DFT results

At the PET-OMAD-S (machine-learned potential) level, LiMgPtSn (space group F-43m) shows a bulk modulus of 91 GPa. At the PBE0 level, tetragonal germania (-0.5% equibiaxial strain in (001)) shows a computed smallest direct gap of 4.394 eV. When unstrained GeO2 (rutile, P42/mnm) is measured, the band gap is 4.68 eV (10 K, optical absorption).